Crystal  Space group  Case  Theory  Remark  Computed lowest direct bandgap [eV]  measured
GeSi3O8  C2/m  -1% biaxial strain in the (010) plane  HSE06@PBE  -  6.193  -
Mg2ZnO3  P-3m1  +3% uniaxial strain along [0001]  mBJ  -  4.667  -
ZnSiN2  P3m1  +1% uniaxial strain along [0001]  DFT-r2SCAN  -  0.803  -
K2NaAlAs2  Ibam  -  HSE06@PBE  -  1.886  -
trigonal yttrium scandate  P3m1, no. 156  -  B3LYP  -  5.894  -
tetragonal Cd₂SSe  P-4m2, no. 115  -  DFT-PBEsol  -  0.568  -
rhombohedral Sn₄S₇Se  R3m, no. 160  -  DFT-PBEsol  -  0.846  -
tetragonal BaAl₂ZrO₆  P4/mmm, no. 123  -  SCAN  -  2.544  -
cubic Cs₂CdPbCl₆  Fm-3m, no. 225  -  DFT-HSE06  -  4.343  -
bismuth sulfide  -  freestanding sheet, lattice fixed to that of Bi₂Se₃  DFT-PBE  -  1.319  -
rhombohedral LaLuAl₂O₆  R32, no. 155  -  DFT-r2SCAN  -  5.461  -
KInP2S7  C2  -0.75% biaxial strain in the (001) plane  HSE06@PBE  -  3.107  -
rock-salt magnesium sulfide  -  ε_biax = +2.25% in the (111) plane, all other strains zero  GW (G0W0@PBE)  -  4.750  -
rhombohedral Sc₂InAlN₄  R-3m, no. 166  -  DFT-PBE  -  2.111  -
h-BN  P63/mmc  -  HSE06@PBE  -  4.820  BN (hexagonal layered, P63/mmc): smallest direct gap 6.36 eV (film, 300 K, photocurrent excitation spectroscopy)
trigonal SnSi₅  P3m1, no. 156  -  DFT-PBE  doubtful: the gap is so narrow that the bands may be crossed or inverted  0.353  -